Computed values

ordered Ge0.5Si0.5C [R3m], (0001) plane strained biaxially by +2%
functional: PBEsol
energy relative to the unstrained cell: 13.27 meV/atom
mean in-plane stress, positive in tension: 9.027 GPa

BGaAl2N4 [I-4]
functional: PET-OMat-S (machine-learned potential)
bulk modulus: 216 GPa

Be2CaP2 [P-3m1]
functional: PBEsol
lowest optical phonon at the zone centre (negative if imaginary): 139.7 cm⁻¹
mean lattice thermal conductivity at 300 K: 23.92 W/(m K)
lattice thermal conductivity across the c axis at 300 K: 27.62 W/(m K)
lattice thermal conductivity along the c axis at 300 K: 16.52 W/(m K)
mean lattice thermal conductivity at 300 K with a single isotope of each element: 24.60 W/(m K)

Y2InN3 [P-3m1]
functional: PBEsol
density: 6.778 g/cm³
mean distance to the nearest neighbour: 2.383 Å
lattice constant a: 3.416 Å
lattice constant c: 8.114 Å
mean distance from the Y site to its 6 nearest neighbours: 2.401 Å

Zr2Ni [I4/mcm]
functional: MACE-MPA-0 (machine-learned potential)
volume: 18.7 Å³ per atom
experiment: volume = 18.32 Å³/atom (diffraction)

PdSr2O3 [Immm]
functional: PBEsol
lowest optical phonon at the zone centre (negative if imaginary): -136.3 cm⁻¹

CsBr2F [P4/mmm], (001) plane strained biaxially by +2%
functional: PET-OMAD-S (machine-learned potential)
energy relative to the unstrained cell: 2.364 meV/atom
mean in-plane stress, positive in tension: 0.556 GPa

MgCN2 [R-3m]
functional: r2SCAN
lattice constant a: 3.256 Å
lattice constant c: 14.13 Å
density: 2.471 g/cm³
mean distance to the nearest neighbour: 1.467 Å
shortest distance from N to its first shell of neighbours: 1.226 Å
longest distance from N to its first shell of neighbours: 1.226 Å
experiment: a = 3.273, c = 14.128 Å (powder X-ray diffraction)

hcp Ag [P63/mmc], +1% biaxial strain in the (0001) plane
functional: PBE
remark: without LO-TO splitting
highest zone-center phonon frequency: 173 cm⁻¹

rock-salt BaTe
functional: PBEsol
volume: 42.0 Å³ per atom
experiment: volume = 42.62 Å³/atom (diffraction)

InN [F-43m]
functional: PBEsol
shear modulus (Hill average): 52.69 GPa
Young's modulus (Hill average): 139.9 GPa
elastic constant C11: 172.4 GPa
elastic constant C12: 116.4 GPa
elastic constant C44: 80.33 GPa
highest zone-centre vibration of the computed cell: 560.5 cm⁻¹

delafossite CuAlO2 [R-3m]
functional: PBE
lowest optical phonon at the zone centre (negative if imaginary): 152.1 cm⁻¹